At the HSEsol level, Pb11HgSn4Te16 (Cm, monoclinic) shows a cell volume per atom of 33.0 Å^3/atom. At the r2SCAN meta-GGA level, K3NpO4(O2) (P21/c, monoclinic) shows a cell volume per atom of 17.0 Å^3/atom. At the r2SCAN meta-GGA level, GeIrTe (Pbca, orthorhombic) shows a cell volume per atom of 20.0 Å^3/atom. According to r2SCAN meta-GGA, Cu3NbSe4 (I-42m) has a cell volume per atom of 21.8 Å^3/atom. According to r2SCAN+rVV10, CIPS (CuInP2S6) (Cc, monoclinic) has a cell volume per atom of 21.0 Å^3/atom. At the r2SCAN meta-GGA level, Ba3GaO5 (I4/mcm, tetragonal) shows a cell volume per atom of 17.2 Å^3/atom. At the r2SCAN meta-GGA level, Ba4CoO6 (R-3c, rhombohedral) shows a cell volume per atom of 16.7 Å^3/atom. According to r2SCAN+rVV10, PdGeSb (P213, cubic) has a cell volume per atom of 20.5 Å^3/atom. According to r2SCAN meta-GGA, Ba2Ir2Sn (C2/c, monoclinic) has a cell volume per atom of 27.1 Å^3/atom. At the r2SCAN meta-GGA level, Mo2Ga (P-3m1, trigonal) shows a cell volume per atom of 15.3 Å^3/atom. At the r2SCANh level, ordered Mg0.9375Zn0.0625S (Im-3m, cubic) shows a cell volume per atom of 17.4 Å^3/atom. At the r2SCAN meta-GGA level, Ti2Sn (P-62m, hexagonal) shows a cell volume per atom of 19.0 Å^3/atom. Experiment gives Ti2Sn (P63/mmc) a volume of 17.81 Å³/atom (diffraction).